Crystal; Symmetry; Case; expt.; Functional; Result
HfCoGa; P-62m; -; -; revPBE; density of states within about 0.4 eV of the Fermi energy 0.667 states/eV per atom
cadmoselite (CdSe); -; (10-10) facet, 14.9-Å-thick slab; CdSe (P63mc): ionisation energy = 6.62 eV (photoemission); HSE06@PBE; valence band maximum below the vacuum level 6.2 eV
InScSe₃; P6₃/mmc; (11-20) facet, 6.5-Å-thick slab; -; PBEsol; valence band maximum below the vacuum level 5.2 eV
Ca₂AuN; P2₁/m; -; -; vdW-DF-C09; calculated highest occupied to lowest unoccupied eigenvalue gap 0.000 eV
HfTiS4; -; neutral Hf-on-Ti antisite in a sheet, 36-atom cell; -; TPSS; valence band maximum below the vacuum level 6.2 eV
MoSn2; P6222; (0001) surface, 9.9 Å film; -; optB88-vdW; calculated energy band gap 0.0 eV
CoWP; Pnma; (010) facet, 5.6-Å-thick slab; -; LDA; density of states within about 0.2 eV of the Fermi energy 0.961 states/eV per atom
beta-Ga₂O₃; -; -; band gap = 4.9 eV (monoclinic); WC; calculated energy band gap 1.8 eV
D019 WIr₃; -; (0001) facet, 6.6-Å-thick slab; -; r2SCAN; density of states within about 0.2 eV of the Fermi energy 0.608 states/eV per atom
LuSc₅Ta₂O₁₄; C2; -; -; PBEsol; "average distance d_avg from Lu to the 6 nearest atoms 2.323 Å; average distance d_avg from Sc to the 6 nearest atoms 2.168 Å"
Ge₃Si; P3m1; neutral Va_Si, 36-atom supercell; -; PBEsol; "average nearest-neighbor outward relaxation at the defect site -0.257 Å; displacement d_max of the most displaced host atom 0.529 Å"
NbSiC₂; P6₃mc; (11-20) facet, 6.4-Å-thick slab; -; PBEsol; γ_surf 1.7 J m-2